DFT results

Compound	Space group	Case	Method	Remark	Result	observed
BaNd2Ti3O10	P2_1/m	-	r²SCAN+D3	it relaxed far from the starting structure; 4f levels left out	calculated energy gap 2.79 eV	-
RbInS2	C2/c	-	HSE06	-	heat of formation -1.08 eV atom⁻¹	-
Pt	-	-	PBE+D3	-	bulk elastic modulus 277 GPa	bulk modulus = 273 GPa (300 K, isothermal, Vinet equation-of-state fit to shock and static data)
Cs2In2(Te4O10)(TeO3)2	P-1	-	PBEsol	-	atomic volume 18.0 Å³ per atom	volume = 17.95 Å³/atom (298 K, diffraction)
zinc-blende SiC	-	-	BEEF-vdW	-	calculated energy gap 1.58 eV	band gap = 2.36 eV (3C, 300 K)
Li2Pt3B	P4_332	-	HSEsol	-	atomic volume 12.7 Å³ per atom	volume = 12.84 Å³/atom (diffraction)
pyrite-type NiS2	Pa-3	-	rev-vdW-DF2	-	atomic volume 14.7 Å³ per atom	volume = 15.24 Å³/atom (135 K, diffraction)
Fe3Al2Si4	Cmcm	-	revTPSS	-	calculated energy gap 0.00 eV	-
rock-salt CaS	-	-	revTPSS	-	atomic volume 23.1 Å³ per atom	volume = 23.03 Å³/atom (diffraction)
wolframite-type MnMoO4	-	-	r²SCAN0	in its own antiferromagnetic order	magnetic moment 0.00 μ_B/atom	-
rock-salt EuO	-	-	HSE06	-	Debye temperature 351 K	Debye temperature = 350 K (single crystal, from elastic constants, from ultrasonic elastic constants at 78 K)
alpha-BiTaO4	-	r2SCAN-optimized structure	an optimally tuned hybrid with spin-orbit coupling	-	calculated minimum direct band gap 4.58 eV	BiTaO4 (P-1): band gap = 3.06 eV (powder, UV-vis diffuse reflectance)
Na2Ta4O11	R-3c	-	r²SCAN	-	atomic volume 12.0 Å³ per atom	volume = 11.99 Å³/atom (diffraction)
PrB6	Pm-3m	-	LDA	-	atomic volume 9.8 Å³ per atom	volume = 10.00 Å³/atom (diffraction)
luberoite (Pt5Se4)	-	-	HSE06	-	atomic volume 18.5 Å³ per atom	volume = 18.35 Å³/atom (diffraction)
LiBa4Ta3O12	P63mc	-	r²SCAN+D4	-	low-frequency dielectric constant 35.6	LiBa4Ta3O12 (8H): static permittivity = 28 (polycrystal, 298 K)
ErCl3	C2/m	-	PBE	-	heat of formation -2.35 eV atom⁻¹	formation enthalpy = -959.2 kJ/mol (298 K)
pyrite FeS2	Pa-3	-	PBE+U	-	low-frequency dielectric constant 13.0	static permittivity = 26.31 (infrared reflectivity oscillator fit)
1T-TiSe2	P-3m1	-	PBEsol	the same as without the splitting, since it is a metal in PBEsol	highest zone-center phonon frequency with LO-TO splitting 305 cm^-1	-
huntite-type GdFe3(BO3)4	-	r2SCAN+U relaxed structure	r²SCANh	-	calculated energy gap 3.22 eV	-
pyrite-type OsSe2	-	-	PET-MAD (a learned potential that was trained on r²SCAN), at its own relaxed structure and not DFT's	-	atomic volume 17.9 Å³ per atom	volume = 17.52 Å³/atom (diffraction)
marcasite FeTe2	Pnnm	-	RPBE	-	spin moment of iron 0.00 μ_B	-
BaPd(IO3)4	P1	-	MS2	-	atomic volume 16.7 Å³ per atom	volume = 16.60 Å³/atom (293 K, diffraction)
Magnéli phase V4O7	-	-	LDA	-	longitudinal acoustic velocity (v_L) 8.41 km s⁻¹; S-wave velocity V_S 4.45 km s⁻¹; Debye temperature 702 K	Debye temperature = 729 K